Simulation summary

monoclinic Ta₂O₅ (0 0 1) (C2/m, monoclinic), t_film = 13.8 Å; HSE06@PBE; calculated direct band gap 4.242 eV [lab value: bulk Ta2O5 (Amm2): band gap = 4.0 eV (powder, diffuse reflectance)]
c-Si (0 0 1), H-capped slab of thickness 10.9 Å; SevenNet-l3i5 (machine-learned potential); E_surf with the bulk solid and H₂ molecules as reference states 0.470 J/m2
monoclinic Mg₂ZnO₃ (C2/m, monoclinic); HSE06@PBE; calculated band gap 4.65 eV
orthorhombic ZrTi₂N₃ (0 0 1) (Immm, orthorhombic), t_film = 9.3 Å; rev-vdW-DF2; γ_surf 3.13 J/m2
tetragonal ScPO₄ (I4̄, tetragonal), zinc incorporated on the scandium sublattice (Zn_{Sc}), 1 out of 4; GGA-PBE; total magnetic moment per cell 1 μB; maximum local spin moment 0.087 μB
orthorhombic Ti₂Co₃GeSi₃ (Amm2, orthorhombic); MACE-MPA-0 (machine-learned potential); VRH shear modulus G 36.68 GPa; E_Hill 102.2 GPa; Voigt-Reuss-Hill Poisson ratio ν_VRH 0.393; polycrystalline longitudinal sound velocity 5.878 km s⁻¹; speed of sound (shear waves, polycrystal) 2.465 km s⁻¹; Debye temperature (elastic) 351.9 K
monoclinic Cs₃Mg₃Br₇Cl₂ (C2/m, monoclinic); revTPSS (remark: doubtful: it includes the strain energy of another functional's geometry); ΔE_mix vs. R3̄m CsMgCl₃ and R3̄m CsMgBr₃ 1.647 meV atom⁻¹
orthorhombic Al₃PAs₂ (Imm2, orthorhombic), neutral arsenic monovacancy (V_{As}), 30 atoms per supercell; GGA-PBE; total magnetic moment per cell 1 μB; maximum local spin moment 0.059 μB
ThCr2Si2-type LaCo₂P₂ (1 0 1) (I4/mmm, tetragonal), t_film = 7.1 Å; r²SCAN; D(E) averaged from about 0.2 eV below to about 0.2 eV above EF 0.548 states/eV per atom; maximum local spin moment 0.030 μB
monoclinic Pt₃NiGeSi₃ (Pm, monoclinic), indium incorporated on the silicon sublattice (In_{Si}) (next to 2 Ge, 1 Ni and 5 Pt), 1 out of 12; PET-OMAD-S (machine-learned potential); substitutional energy 0.67 eV
HfPtSi (Pnma), (010) surface, 7.8 Å film; revTPSS (remark: doubtful: it includes the strain energy of another functional's geometry); γ_surf 2.65 J/m2
hexagonal LaHg₂ (P6/mmm, hexagonal), strontium incorporated on the lanthanum sublattice (Sr_{La}), biaxial ε∥ = -3% on (0001), doping level 1/12; PET-OMat-S (machine-learned potential); substitutional energy 0.04 eV
rhombohedral SnAsSe₃ (R3̄, rhombohedral); rev-vdW-DF2; average volume per atom 28.5 Å³/atom
monoclinic MgCaCl₄ (P2/m, monoclinic), sheet, 2-layer-thick film; HSE06@PBE; valence band maximum below the vacuum level 9.08 eV
tetragonal TiAu₂ (1 0 0) (I4/mmm, tetragonal), t_film = 8.5 Å; GGA-PBE (remark: doubtful: it includes the strain energy of another functional's geometry); γ_surf 1.72 J/m2
Hf3NbN4 (Pm-3m), neutral Hf-on-Nb antisite, 32-atom cell; WC (remark: doubtful); D(E) averaged from about 0.4 eV below to about 0.4 eV above EF 0.350 states/eV per atom
trigonal SnWS₃Se (P3m1, trigonal), bromine incorporated on the selenium sublattice (Br_{Se}), 1 out of 4; r²SCAN+D3(BJ); calculated widest band gap in the vicinity of the Fermi level 0.303 eV; calculated E_gap (HOMO-LUMO) 0.000 eV
BiSb3Te4Se2, sheet; GGA-PBEsol; valence band maximum below the vacuum level 5.21 eV
hcp Cd; GGA-PBE; calculated band gap 0.00 eV [lab value: band gap = 0 eV (a metal, no gap)]
tetragonal TiGeSb (1 0 0) (P4/nmm, tetragonal), t_film = 5.5 Å; GGA-PBEsol; average nearest-neighbor distance 2.715 Å; z_max − z_min of the slab's atomic positions 3.777 Å; shortest interatomic contact 2.632 Å
trigonal Ge₂PbC₃ (P3m1, trigonal), tin incorporated on the germanium sublattice (Sn_{Ge}) (site 2 of 2), 1 out of 8; MACE-MPA-0 (machine-learned potential) (remark: doubtful: it relaxed to a cell whose proportions differ from the given one's by over 8%); substitutional energy 0.68 eV
monoclinic Sc₃B₅As₈ (Pm, monoclinic), selenium incorporated on the arsenic sublattice (Se_{As}) (site 8 of 8), 1 out of 16; r²SCAN; D(E) averaged from about 0.4 eV below to about 0.4 eV above EF 0.259 states/eV per atom
In2GaAsSb2 (P3m1), (11-20) surface, 8.8 Å film; GGA-PBEsol; γ_surf 0.46 J/m2
trigonal MgBe₃O₄ (P3m1, trigonal); LDA (remark: doubtful: it includes the strain energy of another functional's geometry); formation energy -2.93 eV/atom
CoB, (100) film, thickness of about 8 Å, with substitution of the outermost Co by Ni; PW91; D(E) averaged from about 0.2 eV below to about 0.2 eV above EF 0.439 states/eV per atom
cubic FePtNi₆ (Fm3̄m, cubic); r²SCAN; D(E) averaged from about 0.4 eV below to about 0.4 eV above EF 0.819 states/eV per atom; spin polarisation near the Fermi level -62.01 %; maximum local spin moment 3.272 μB
monoclinic BaNCSCl (0 1 0) (P2₁/m, monoclinic), t_film = 4.6 Å; PET-OMat-S (machine-learned potential); γ_surf 0.15 J/m2
tetragonal TiNbRu₄Al₂ (P4/mmm, tetragonal); r²SCAN+rVV10; D(E) averaged from about 0.4 eV below to about 0.4 eV above EF 0.612 states/eV per atom
Bi, (11-20) film, thickness of about 12 Å, with substitution of the outermost Bi by In; GGA-PBEsol; D(E) averaged from about 0.2 eV below to about 0.2 eV above EF 0.597 states/eV per atom
A15 Cr₃Si, vanadium incorporated on the chromium sublattice, 1 out of 24; LDA; D(E) averaged from about 0.4 eV below to about 0.4 eV above EF 0.660 states/eV per atom
CrB-type NiB, neutral nickel monovacancy (V_{Ni}), 24-atom host supercell, B-rich regime; LDA (remark: doubtful: it includes the strain energy of another functional's geometry); defect formation enthalpy ΔHf 1.45 eV
tetragonal SnO₂ (I4/m, tetragonal), neutral oxygen monovacancy (V_{O}) (site 2 of 2), 36-atom host supercell, O-rich regime; MACE-MPA-0+D3(BJ) (machine-learned potential); defect formation enthalpy ΔHf 4.06 eV